First-principles data

SnGe2Si2 (Imm2) | LDA (remark: doubtful: the gap is so narrow that the bands may be crossed or inverted) | calculated band gap: 0.1 eV
Hf₃SrBaSe₈ (Cm, no. 8) | HSE06 | calculated band gap: 2.1 eV
Ir$_3$CuAl$_4$ (P4/mmm) | HSE06 | calculated band gap: 0.0 eV
Ti$_2$N$_2$O (I4/mmm) | HSE06 | calculated band gap: 1.7 eV
Si3C (Imm2), -4.5% biaxial strain in the (001) plane | TPSS | calculated band gap: 0.0 eV
SnO (Pca21), at 2 GPa | TASK | calculated band gap: 2.5 eV [expt.: SnO (P4/nmm) at ambient pressure: band gap 0.7 eV (indirect, approximate)]
Sc3S2 (R-3m), +2.4% uniaxial strain along [0001] | HISS | calculated band gap: 0.0 eV
ZrPtSTeSe$_2$ (Cm) | LDA | calculated band gap: 0.0 eV
NaLiCa$_2$AsP (Pmm2), 1/1 superlattice | PBEsol | calculated band gap: 1.6 eV
Be$_2$Mg$_2$STe$_3$ (P$\bar{4}$m2) | HSE06 | calculated band gap: 2.7 eV
Cs$_2$K$_2$Mg$_4$SbAs$_3$ (I4mm) | r²SCAN+SOC | calculated band gap: 1.3 eV
AuTi₃N (P6₃/mmc, no. 194) | PBEsol | calculated band gap: 0.0 eV
rutile iridium dioxide, under +2.25% shear between [100] and [001] | r²SCAN | calculated band gap: 0.0 eV [expt.: unstrained IrO2 (rutile, P42/mnm): band gap 0 eV (metallic, no gap)]
YTlSnI$_6$ (P312), same cell size and shape as YTlGeI$_6$ | GW (G0W0@HSE06) | calculated band gap: 3.9 eV
Pt$_2$ZnGa$_2$ (P$\bar{3}$m1) | HISS | calculated band gap: 0.0 eV
SnZnS$_2$ (P3m1) | AM05 | calculated band gap: 1.0 eV
Hf$_3$TiN$_3$ (R3m) | optB86b-vdW | calculated band gap: 0.0 eV
rhombohedral aluminum trifluoride | HISS+SOC | calculated band gap: 11.9 eV [expt.: band gap 11.0 eV (approximate value)]
B$_7$NP$_6$ (R3), same cell size and shape as B$_7$NAs$_6$ | SCAN0 | calculated band gap: 3.3 eV
ordered Hf$_3$Te$_{1.5}$Se$_{0.5}$ (Amm2) | HSE06+D3(BJ) | calculated band gap: 0.0 eV
ScRuNiSn (F$\bar{4}$3m) | PBEsol | calculated band gap: 0.0 eV
BaCaNi (P2$_1$/m), +2% axial strain in the [100] direction | r²SCAN+rVV10 | calculated band gap: 0.0 eV
CsAuTe$_2$Se (C2/c) | r²SCAN+D4+SOC | calculated band gap: 0.9 eV
tetragonal lithium indate | GW (G0W0@r²SCAN) | calculated band gap: 3.6 eV [expt.: band gap 4.0 eV (tetragonal, powder, UV-vis diffuse reflectance)]
GaAl$_5$ (P$\bar{3}$m1) | HSE12 | calculated band gap: 0.0 eV
AlBAs$_2$ (P$\bar{4}$m2), +0.75% isotropic strain within the (001) plane | r²SCAN+D3(BJ) | calculated band gap: 0.8 eV
WVSiN (Pmm2) | HSE06 | calculated band gap: 0.0 eV
Ag$_4$S$_3$O$_3$ (P1), -1% isotropic strain within the (100) plane | LDA (remark: doubtful: the gap is so narrow that the bands may be crossed or inverted) | calculated band gap: 0.1 eV
ZrNbGe$_2$Sb$_2$ (P4mm) | HISS | calculated band gap: 0.0 eV
Ca$_2$O$_2$Cl$_3$ (C2/m), -3% axial strain in the [100] direction | PBEsol | calculated band gap: 0.0 eV
AgCdAsO$_4$ (I$\bar{4}$) | PBEsol | calculated band gap: 0.4 eV
magnesium metagermanate (MgGeO$_3$) (R32), same cell size and shape as MgSiO$_3$ | HSE06 | calculated band gap: 6.1 eV [expt.: unstrained MgGeO3 (Pbca): optical gap 5.68 eV (polycrystal, 295 K, diffuse reflectance)]